First-principles data

compound & symmetry & case & theory & remark & result & measured \\
\hline
MgSn$_{5}$O$_{6}$ & P4mm & (001)-plane biaxial strain: +0.8% & LDA & - & hole effective mass (harmonic mean over directions) 1.531 m₀; total energy per atom referenced to zero strain 1.149 meV/atom; mean biaxial stress (tension positive) 1.358 GPa & - \\
Zr$_{7}$HfN$_{8}$ & I4/mmm & - & PBE & - & average DOS within approximately ±0.4 eV of the Fermi level 0.324 states/eV per atom & - \\
V$_{5}$TaN$_{6}$ & P$\bar{6}$m2 & - & PET-OMat-S (machine-learned potential) & - & bulk modulus B$_{0}$ 345 GPa & - \\
AlSb & F-43m & +1.5% biaxial strain in the (110) plane & PBE & doubtful & effective mass of electrons 0.16 m₀ & unstrained AlSb (F-43m): electron mass 0.3 m_e (approximate) \\
Ir$_{2}$NbTa & P4/mmm & - & optB88-vdW & - & average DOS within approximately ±0.2 eV of the Fermi level 0.793 states/eV per atom & - \\
1T-niobium diselenide & - & - & PBE+D3(BJ) & - & volume per atom 20.7 Å3/atom & NbSe2 (P-6m2): volume 21.56 Å³/atom (diffraction) \\
pyrite-type zinc diselenide & - & -3% [110] uniaxial strain & PBEsol & - & hole effective mass (harmonic mean over directions) 0.333 m₀; total energy per atom referenced to zero strain 5.389 meV/atom; longitudinal stress in uniaxial tension (+) or compression (−) -2.873 GPa & - \\
ScGaAl2N4 & P-42m & +1.6% biaxial strain in the (001) plane, other dimensions held & PBE & - & total energy per atom referenced to zero strain 6.557 meV/atom; mean biaxial stress (tension positive) 5.571 GPa & - \\
Ni$_{3}$Co$_{2}$Fe & C2/m & - & PET-OMat-S (machine-learned potential) & without LO-TO splitting & top zone-centre optical mode 272 cm^-1 & - \\
YGa$_{4}$InN$_{6}$ & P3m1 & (0001)-plane biaxial strain: -1.5%, cell clamped out of plane & GLLB-SC & - & effective mass of electrons 0.19 m₀ & - \\
ZrSi$_{2}$O$_{6}$ & C222 & - & PBE & - & effective mass of electrons 0.70 m₀ & - \\
PbGeBr$_{6}$ & P312 & - & PBE+D3(BJ) & - & formation energy -0.81 eV per atom & - \\